Calculated properties

r2SCAN+rVV10 run on (Ca, Si)-codoped w-GaN with Ca on 8.33% and Si on 8.33% of cation sites, zero stress, one Ga40Ca4Si4N48 special quasirandom structure (SQS) (remark: not checked against measurements) finished: lattice constant a = 3.201 Å, lattice constant c = 5.211 Å
LDA run on h-BN-like ZnO with 16.7% Mg substitution on the cation sublattice, layers constrained to be planar, zero stress, one Zn40Mg8O48 special quasirandom structure (SQS) (remark: not checked against measurements) finished: lattice constant a = 3.389 Å, lattice constant c = 4.358 Å
r²SCAN run on Lu2CoGa8 (space group #123) finished: lattice constant a = 4.145 Å, lattice constant c = 10.838 Å [expt.: a = 4.178, c = 10.87 Å (Ho2CoGa8 type)]
LDA run on wz-GaN with a cation-site B concentration of 16.7%, (0001)-oriented film at -2% biaxial strain, single Ga40B8N48 special quasirandom structure (remark: not checked against measurements) finished: lattice constant a = 2.988 Å, lattice constant c = 5.051 Å
r²SCAN run on wz-Ga0.75Sc0.25N with a cation-site B concentration of 2.08%, zero stress, one Ga35Sc12BN48 special quasirandom structure (SQS) (remark: not checked against measurements) finished: lattice constant a = 3.262 Å, lattice constant c = 5.178 Å
r²SCAN run on ZrCuSn (space group #62), lattice constants ordered as b < a < c finished: lattice constant a = 6.697 Å, lattice constant b = 4.329 Å, lattice constant c = 7.713 Å [expt.: a = 6.628 Å (experimental cell quoted from ICSD 190123, on the paper's own axes)]
LDA run on wz-ZnO with a cation-site Mn concentration of 8.33%, zero stress, one Zn44Mn4O48 special quasirandom structure (SQS) (remark: not checked against measurements) finished: lattice constant a = 3.194 Å, lattice constant c = 5.169 Å
r2SCAN+rVV10 run on TiO2 in the rutile structure, (100) film strained 50% of the way to the lattice of SnO2, space group Pnn2, the ideal rutile cell's axes (remark: not checked against measurements) finished: lattice constant a = 4.453 Å, lattice constant b = 4.665 Å, lattice constant c = 3.076 Å, volume per formula unit = 31.95 Å³
r²SCAN run on wz-GaN with a cation-site Sc concentration of 16.7%, (0001)-oriented film at +3% biaxial strain, single Ga40Sc8N48 special quasirandom structure (remark: not checked against measurements) finished: lattice constant a = 3.339 Å, lattice constant c = 5.092 Å
r²SCAN run on Lu5Ge3 (space group #193) finished: lattice constant a = 8.242 Å, lattice constant c = 6.190 Å [expt.: a = 8.24, c = 6.17 Å (hexagonal)]
GGA-PBEsol run on a (110) superlattice of rock-salt MgO and BeO, 2 and 2 cation planes in turn, stress-free, space group P1, pseudocubic axes a ≤ b (remark: not checked against measurements; the rock-salt cell is probably only metastable) finished: lattice constant a = 4.093 Å, lattice constant b = 4.096 Å, lattice constant c = 4.297 Å, volume per formula unit = 17.94 Å³, largest deviation of a cell angle from 90° = 4.0 degrees
GGA-PBEsol run on rock salt-type AlN:Ca,Ta (25% Ca, 12.5% Ta, relative to all cations), zero stress, one Al30Ca12Ta6N48 special quasirandom structure (SQS) (remark: not checked against measurements) finished: lattice constant a = 4.379 Å
r2SCAN+rVV10 run on perovskite SrTiO3 with 7 Zr for Ti in 8 formula units, one quasi-random cell, stress-free, space group P-1, pseudocubic axes a ≤ b ≤ c (remark: not checked against measurements) finished: lattice constant a = 4.072 Å, lattice constant b = 4.076 Å, lattice constant c = 4.079 Å, volume per formula unit = 67.71 Å³, mean bond angle at the anions that join octahedra = 157.4 degrees, largest deviation of a cell angle from 90° = 0.2 degrees
GGA-PBEsol run on anatase TiO2 with 1 W for Ti and 2 N for O in 8 formula units, lowest arrangement found, stress-free, space group Cm, the ideal anatase cell's axes a ≤ b (remark: not checked against measurements) finished: lattice constant a = 3.754 Å, lattice constant b = 3.857 Å, lattice constant c = 9.517 Å, volume per formula unit = 34.45 Å³, largest deviation of a cell angle from 90° = 0.7 degrees
GGA-PBEsol run on wz-Al0.75Sc0.25N with a cation-site La concentration of 16.7%, (0001)-oriented film at +1% biaxial strain, single Al28Sc12La8N48 special quasirandom structure (remark: not checked against measurements) finished: lattice constant a = 3.401 Å, lattice constant c = 5.119 Å
r²SCAN run on polar orthorhombic (Pca21) Hf0.5Zr0.5O2, (011)-oriented film at -3% biaxial strain, single Hf16Zr16O64 special quasirandom structure (remark: not checked against measurements) finished: lattice constant a = 5.109 Å, lattice constant b = 5.064 Å, lattice constant c = 5.068 Å
r2SCAN+rVV10 run on gadolinium-doped ZrO2 in the polar Pca2_1 phase, Gd on 6.25% of cation sites with compensating V_O on 1.56% of O sites, (001)-oriented film at -1% biaxial strain, single Zr30Gd2O63 special quasirandom structure (remark: not checked against measurements) finished: lattice constant a = 5.224 Å, lattice constant b = 5.037 Å, lattice constant c = 5.160 Å
GGA-PBEsol run on Al-substituted rutile TiO2 (8-f.u. supercell, 2 Al_Ti, 1 oxygen vacancy), most stable configuration found, (110)-oriented film coherently strained on SnO2, P1 symmetry, ideal rutile axes with a ≤ b (remark: not checked against measurements) finished: lattice constant a = 4.486 Å, lattice constant b = 4.590 Å, lattice constant c = 3.212 Å, volume per formula unit = 32.99 Å³, largest deviation of a cell angle from 90° = 3.9 degrees
r²SCAN run on SrAu3Al2 (space group Pnma), axes b < c < a finished: lattice constant a = 13.212 Å, lattice constant b = 5.515 Å, lattice constant c = 6.900 Å
r²SCAN run on rock salt AlN with B on 20.8% of the cation sites, stress-free, one quasi-random Al38B10N48 cell (remark: not checked against measurements) finished: lattice constant a = 4.059 Å
GGA-PBEsol run on Li2AuSn (space group #216) finished: lattice constant a = 6.438 Å [expt.: a = 6.438 Å (diffraction)]
HSE06 run on (B, Gd)-codoped w-AlN with B on 8.33% and Gd on 8.33% of cation sites, zero stress, one Al40B4Gd4N48 special quasirandom structure (SQS) (remark: not checked against measurements) finished: lattice constant a = 3.144 Å, lattice constant c = 4.952 Å
LDA run on Zn-Si co-doped h-BN-like AlN (8.33% Zn, 8.33% Si of cation sites), constrained to be planar, film constrained in plane to the (0001) net of the wurtzite phase, equibiaxial strain 0%, alloy modeled by one Al40Zn4Si4N48 SQS (remark: not checked against measurements) finished: lattice constant a = 3.084 Å, lattice constant c = 4.418 Å
r²SCAN run on (Mg, Hf)-codoped w-Al0.67Sc0.33N with Mg on 4.17% and Hf on 4.17% of cation sites, zero stress, one Al28Sc16Hf2Mg2N48 special quasirandom structure (SQS) (remark: not checked against measurements) finished: lattice constant a = 3.299 Å, lattice constant c = 5.017 Å
r2SCAN+rVV10 run on Si-doped rutile TiO2 (1 Si replacing Ti in 8 formula units), coherent (110) epitaxy on IrO2, film symmetry Cm, indexed on the ideal rutile cell with a ≤ b (remark: not checked against measurements; for one orientation of the dopants) finished: lattice constant a = 4.470 Å, lattice constant b = 4.470 Å, lattice constant c = 3.161 Å, volume per formula unit = 31.55 Å³, largest deviation of a cell angle from 90° = 1.2 degrees
r²SCAN run on HfCd (space group #129) finished: lattice constant a = 3.059 Å, lattice constant c = 9.104 Å
GGA-PBEsol run on germanium-doped, cation-deficient Al0.75Sc0.25N, hexagonal BN-like polymorph with planarity enforced, 12.5% dopant and 4.17% compensating vacancies on cation sites, zero stress, one Al28Sc12Ge6N48 special quasirandom structure (SQS) (remark: not checked against measurements) finished: lattice constant a = 3.409 Å, lattice constant c = 4.286 Å
r2SCAN+rVV10 run on rock salt ZnO with uncompensated vacancies on 4.17% of the O sites, stress-free, Zn48O46 cell (remark: not checked against measurements) finished: lattice constant a = 4.249 Å
r2SCAN+rVV10 run on h-BN-like Al0.67Sc0.33N with 16.7% Gd substitution on the cation sublattice, layers constrained to be planar, zero stress, one Al24Sc16Gd8N48 special quasirandom structure (SQS) (remark: not checked against measurements) finished: lattice constant a = 3.543 Å, lattice constant c = 4.520 Å
GGA-PBEsol run on Gd–Si co-doped polar o-phase Hf0.5Zr0.5O2 (Pca2_1) with Gd on 6.25% and Si on 3.12% of cation sites, compensated by vacancies on 1.56% of O sites, zero stress, one Zr15Hf14Gd2SiO63 special quasirandom structure (SQS) (remark: not checked against measurements) finished: lattice constant a = 5.251 Å, lattice constant b = 5.056 Å, lattice constant c = 5.083 Å
LDA run on La–Ce co-doped polar o-phase Hf0.5Zr0.5O2 (Pca2_1) with La on 6.25% and Ce on 3.12% of cation sites, compensated by vacancies on 1.56% of O sites, zero stress, one Zr15Hf14La2CeO63 special quasirandom structure (SQS) (remark: not checked against measurements) finished: lattice constant a = 5.226 Å, lattice constant b = 5.036 Å, lattice constant c = 5.083 Å
GGA-PBEsol run on zinc blende Al0.83Sc0.17N with Lu on 8.33% of the cation sites, stress-free, one quasi-random Al36Sc8Lu4N48 cell (remark: not checked against measurements) finished: lattice constant a = 4.513 Å